Computed values

Sn3GeSi2 (Cm) was studied in HSE06 hybrid DFT (remark: doubtful), where its calculated Eg equals 0.21 eV. The (100) face of Sc2In3 intermetallic (P4/m) (film 3.5 angstroms in thickness) was studied in HSE06 hybrid DFT, where its calculated Eg equals 0.00 eV. The (100) face of magnesium tin phosphide (MgSnP) (P4/nmm) (film 13.1 angstroms in thickness) was studied in HSE06 hybrid DFT, where its calculated Eg equals 0.00 eV. Within GGA-PBEsol, RuNi intermetallic (P3m1) is found to have a calculated Eg of 0.00 eV. A (110)-cut slab of cesium thallium manganese chloride (Cs2TlMnCl6) (with a thickness of about 8 Å, orientation given in the ordered crystal's own axes) was studied in HSE06 hybrid DFT, where its calculated Eg equals 1.54 eV. Mg2Cd3SSe4 (Cm) was studied in M06-SX, where its calculated Eg equals 2.13 eV. The (100) face of lead tin selenide (Pb4SnSe5) (C2/m) (film 12.4 angstroms in thickness) was studied in HISS+SOC, where its calculated Eg equals 1.04 eV. Within HSE06 hybrid DFT, the (110) face of thallium indium fluoride (TlInF3) (C2/m) (film 16.7 angstroms in thickness) is found to have a calculated Eg of 3.33 eV. Within r2SCAN meta-GGA, the (11-20) surface of Na2ThF6 (P-31m) (5.6 Å film) is found to have a calculated Eg of 6.77 eV. Within BLYP, the (110) face of RhNi3Al4 intermetallic (P4/mmm) (film 10.2 angstroms in thickness) is found to have a calculated Eg of 0.00 eV. In the lab, bulk CuTeSe (phase not stated) shows a band gap of 0 eV (a metal, no gap). The (110) face of CuTeSe (P213) (film 8.9 angstroms in thickness) was studied in HSE06 hybrid DFT, where its calculated Eg equals 0.00 eV. Within HSE06 hybrid DFT, manganese nickel fluoride (MnNiF6) (R-3) is found to have a calculated Eg of 3.55 eV. Within GGA-PBEsol, the (001) face of zirconium nickel silicide (ZrNiSi) (P4/nmm) (film 6.3 angstroms in thickness) is found to have a calculated Eg of 0.00 eV. A (110)-cut slab of LaAgCu intermetallic (~8 Å thick, indexed on the ordered crystal's axes, outermost La replaced by Y) was studied in HISS, where its calculated Eg equals 0.00 eV. The (10-10) face of nickel copper tin antimonide (Ni6Cu3Sn2Sb) (P-3m1) (film 10.8 angstroms in thickness) was studied in HSE06 hybrid DFT, where its calculated Eg equals 0.00 eV. The (100) face of K2CdGeSe4 (I-42m) (film 11.9 angstroms in thickness) was studied in mBEEF, where its calculated Eg equals 2.48 eV. Within HISS, the (101) face of Fe5CoNi4 intermetallic (P4/m) (film 8.9 angstroms in thickness) is found to have a calculated Eg of 0.00 eV. A (100)-cut slab of Nb2Au intermetallic (roughly 8 Å in thickness, outermost Nb sites occupied by Ta) was studied in HSE06 hybrid DFT, where its calculated Eg equals 0.00 eV. The (101) surface of Mg2Pt (I4/mcm) (14.7 Å film) was studied in GGA-PBEsol, where its calculated Eg equals 0.00 eV. Within DFT-LDA, the (110) face of tantalum tungsten silicide (TaWSi4) (P4/mmm) (film 4.6 angstroms in thickness) is found to have a calculated Eg of 0.00 eV. Experiment gives Ir (Fm-3m) a band gap of 0 eV (a metal, no gap). Within r2SCAN+SOC, fcc Ir (Fm-3m) is found to have a calculated Eg of 0.00 eV. The (110) face of NbNiAl2 intermetallic (P4/mmm) (film 6.0 angstroms in thickness) was studied in HSE06 hybrid DFT, where its calculated Eg equals 0.00 eV. The (010) surface of Bi3InS6 (P21/m) (6.0 Å film) was studied in HSE06 hybrid DFT, where its calculated Eg equals 2.04 eV. Within HISS, the (001) face of titanium tin sulfide (TiSnS4) (P21/c) (film 9.1 angstroms in thickness) is found to have a calculated Eg of 1.10 eV. Within GGA-PBEsol, the (100) face of KAg2SbSe4 (I-42m) (film 17.5 angstroms in thickness) (remark: doubtful: the cells may differ in a second way, such as a distortion that only some of them made, so their differences needn't come from the stated change) is found to have a calculated Eg of 0.28 eV. The (110) face of Y2CuGa intermetallic (Fm-3m) (film 9.9 angstroms in thickness) was studied in GGA-PBEsol, where its calculated Eg equals 0.00 eV. Within BEEF-vdW, a (010)-cut slab of yttrium silicide (Y3Si) (thickness: approx. 14 Å) is found to have a calculated Eg of 0.00 eV. PdAg intermetallic (P-6m2) was studied in r2SCAN-L, where its calculated Eg equals 0.00 eV. Within GGA-PBEsol, the (100) face of cesium sodium mercury telluride (CsNaHgTe2) (I-4m2) (film 9.5 angstroms in thickness) is found to have a calculated Eg of 0.62 eV. The (11-20) face of titanium vanadium carbide (Ti2VC) (P63/mmc) (film 4.4 angstroms in thickness) was studied in AM05, where its calculated Eg equals 0.00 eV. Within rev-vdW-DF2, SnTa2S6 (P-1) is found to have a calculated Eg of 0.00 eV. Within HSE06 hybrid DFT, the (100) surface of Sn5SSe4 (I4/mmm) (4.2 Å film) is found to have a calculated Eg of 1.78 eV.